Calculated properties

ZnIrF6 (space group No. 148) was studied in r²SCAN, where its a-axis length equals 4.997 Å and its c equals 13.79 Å.
Within r²SCAN, the point defect Si(Ge) in SrMg6Ge2 (space group No. 123) (1 in every 8 substituted) is found to have an a-axis length of 4.474 Å, a c of 10.34 Å, an average distance from the impurity site to the 5 nearest atoms of 2.700 Å and a relative change in volume per atom of -0.301 %.
Mn substituting for Al in AlN (space group F-43m) (1 in 27) was studied in r²SCAN, where its a-axis length equals 4.377 Å, its average distance from the impurity site to the 4 nearest atoms equals 1.968 Å and its relative change in volume per atom equals 0.498 %.
KFe2Se3 (space group No. 63) was studied in GGA-PBEsol, where its a-axis length equals 8.758 Å, its unit-cell edge length b equals 11.24 Å, its c equals 5.284 Å, its density equals 4.952 g/cm³, its average nearest-neighbour interatomic distance equals 2.411 Å and its minimum nearest-neighbour distance equals 2.227 Å. In the lab, it shows a = 9.357, b = 11.551, c = 5.627 Å (powder, on the paper's own axes).